Simulation summary

HSE06+BSE gives monoclinic C4H9NO4S (Pc, #7) a binding energy of the first direct exciton of 3.105 eV and an index of refraction at 589 nm (excitons included) of 1.689.
rev-vdW-DF2 predicts that monoclinic Nb2PtSe6 (C2/m, #12) has a formation energy per atom of -0.64 eV atom⁻¹.
TASK predicts that cubic PbSiCl6 (Fm-3m, #225) has a calculated minimum direct energy gap of 3.413 eV.
GGA-PBEsol gives orthorhombic PtHfO4 (Cmmm, #65) (remark: doubtful) a directionally averaged hole effective mass (harmonic mean) of 1.123 m_0.
HSE06 gives palmierite-type strontium orthovanadate (under biaxial strain of +2% in the (10-10) plane, other dimensions fixed) a calculated minimum direct energy gap of 5.499 eV, an elastic strain energy of 6.806 meV atom⁻¹ and a half-trace of the in-plane stress tensor (compression negative) of 3.905 GPa. In the lab, unstrained Sr3V2O8 (rhombohedral, R-3m) shows an optical gap of 3.85 eV (fundamental absorption boundary, optical absorption).
HSE06+BSE predicts that AsOF (Cc) (+3% biaxial strain in the (100) plane) has a binding energy of the first direct exciton of 1.323 eV, an EX (lowest bright state) of 4.320 eV and an index of refraction at 589 nm (excitons included) of 1.876.
MN15-L gives orthorhombic CoPt2Mo (Cmcm, #63) a mean density of states in a window of roughly ±0.2 eV centred on EF of 0.954 states/eV per atom, a spin polarisation near the Fermi level of -17.02 % and a maximum local spin moment of 2.076 Bohr magnetons.
HSE06 gives M'-type yttrium orthotantalate a cell length a of 5.111 Å, a lattice parameter b of 5.474 Å, a c lattice constant of 5.292 Å, a crystallographic density Dx of 7.537 g cm⁻³, a nearest-neighbor distance averaged over all atoms of 1.971 Å and a lattice parameter β (conventional cell) of 96.51 degrees. Measurements on it find a = 5.295, b = 5.46, c = 5.108 Å (M' monoclinic, 300 K, P2/a setting, powder XRD, on the paper's own axes). Measurements on YTaO4 (M' monoclinic, P2/c) find a density of 7.55 g/cm³ (lightly doped phosphor).
PBEsol+DMFT predicts that tetragonal GeMo2C2Sn (I-4m2, #119) has a calculated energy band gap of 0.00 eV.
OFR2 gives ZrMo2Se8 (P-3m1) an electron effective mass of 0.75 m_0.
HSE06 gives Ir2Te (P63/mmc) an elastic constant C33 of 302.1 GPa, an elastic constant C44 of 87.00 GPa, a Poisson's ratio νH in the Hill approximation of 0.355, a vL (polycrystal) of 4.383 km/s, a vt (polycrystal) of 2.075 km/s and a ΘD (elastic) of 263.8 K.
r²SCAN predicts that Mg2SiO4 (C2/m) has a crystallographic density Dx of 3.683 g cm⁻³, a nearest-neighbor distance averaged over all atoms of 1.826 Å, a cell length a of 10.07 Å, a lattice parameter b of 2.851 Å, a c lattice constant of 5.065 Å and a lattice parameter β (conventional cell) of 119.3 degrees. In experiments on Mg2SiO4 (Pnma), the density is 3.2 g/cm³ (theoretical density).
GGA-PBEsol predicts that tetragonal Rh2MnTa (P4/mmm, #123) has a volume per atom of 14.4 Å3/atom.
LDA gives orthorhombic Pt5Rh (Cmmm, #65) a mean density of states in a window of roughly ±0.2 eV centred on EF of 1.878 states/eV per atom.
GGA-PBEsol gives Cd2Ge3O8 (C2/m) (+2.4% uniaxial strain along [100], other dimensions held) an elastic strain energy of 4.379 meV atom⁻¹ and an axial stress under uniaxial loading (tensile positive) of 5.336 GPa.
GGA-PBEsol predicts that orthorhombic InAl2Fe3Co6 (Immm, #71) (uniaxial strain ∥ [100]: -2.25%) has a mean density of states in a window of roughly ±0.4 eV centred on EF of 0.518 states/eV per atom, a spin polarisation near the Fermi level of -15.23 %, a maximum local spin moment of 2.778 Bohr magnetons, an elastic strain energy of 4.809 meV atom⁻¹ and an axial stress under uniaxial loading (tensile positive) of -5.630 GPa.